## Hg<sub>2</sub>Cd<sub>3</sub>STe<sub>4</sub> in Cm
PBEsol results
cell volume per atom: 32.3 Å³ per atom

## CuO in P42/mmc
PBEsol results
cell volume per atom: 10.8 Å³ per atom
experiment: CuO (C2/c): volume 10.13 Å³/atom (diffraction)

## CdI2-type NiO<sub>2</sub>
PET-OMat-S+D3(BJ) (machine-learned potential) results
cell volume per atom: 10.0 Å³ per atom

## SnSi<sub>3</sub>O<sub>8</sub> in Immm
rigid-ion Morse (force field) results
cell volume per atom: 9.3 Å³ per atom

## HfO<sub>2</sub> in P4<sub>2</sub>/nmc
BLYP results
cell volume per atom: 11.7 Å³ per atom
experiment: HfO2 (P21/c): volume 11.53 Å³/atom (diffraction)

## Zn<sub>2</sub>HgO<sub>3</sub> in Cm
AM05 results
cell volume per atom: 13.5 Å³ per atom

## GeCrTe3 in R-3
rev-vdW-DF2 results
cell volume per atom: 27.8 Å³ per atom
experiment: volume 27.36 Å³/atom (270 K, diffraction)

## Nb<sub>3</sub>TaC<sub>4</sub> in R-3m
PBEsol results
cell volume per atom: 11.0 Å³ per atom